DFT results

1. Au5HBr4 in I4/mmm, #139: r2SCAN+D3(BJ) volume per atom 26.8 Å^3/atom
2. Pt3Fe3Mn2 in Pmm2, #25: GGA-PBEsol (remark: doubtful) volume per atom 12.6 Å^3/atom
3. TaSiGe2 in R3m, #160: GGA-PBE volume per atom 23.4 Å^3/atom
4. NiSrBaAsO6 in F-43m, #216: MACE-MPA-0 (machine-learned potential) volume per atom 12.5 Å^3/atom
5. ThCo2H2 in P6/mmm: DFT-LDA volume per atom 10.6 Å^3/atom
6. BiIn2Ni6Sb in Pmm2, #25, (100)-plane biaxial strain: +0.5%: PET-OMat-S (machine-learned potential) volume per atom 16.3 Å^3/atom
7. tetragonal RuTa, input structure: Cmmm, No. 65: r²SCAN volume per atom 15.8 Å^3/atom [observed: volume = 15.37 Å³/atom (diffraction)]
8. SnZr2Pb3O9 in P4/mmm, #123, at 3 gigapascals: GGA-PBEsol volume per atom 13.8 Å^3/atom
9. ZnO in F-43m: GGA-PBEsol volume per atom 11.8 Å^3/atom [observed: ZnO (P63mc): volume = 11.80 Å³/atom (diffraction)]
10. nickel diarsenide (NiAs2) in Fm-3m, #225, uniaxial strain ∥ [110]: +1.5%: GGA-PBE volume per atom 16.9 Å^3/atom [observed: unstrained NiAs2 (Pnnm): volume = 16.29 Å³/atom (diffraction)]
11. B2 IrAl in Pm-3m: GGA-PBE volume per atom 13.7 Å^3/atom
12. antimony sulfobromide (SbSBr) in Pnma, #62, (100)-plane biaxial strain: +1.2%: PBE+D3(BJ) volume per atom 26.5 Å^3/atom [observed: unstrained SbSBr (Pnma): volume = 26.75 Å³/atom (diffraction)]
13. Na6Te5O in P31m, #157: GGA-PBEsol volume per atom 30.3 Å^3/atom
14. Ni3V3Nb6C2 in Imm2, #44: GGA-PBE volume per atom 13.9 Å^3/atom
15. Os4LaSb12 in Im-3, #204: r2SCAN+SOC volume per atom 24.2 Å^3/atom
16. zinc-blende InSb in F-43m: r²SCAN volume per atom 35.0 Å^3/atom [observed: volume = 33.85 Å³/atom (diffraction)]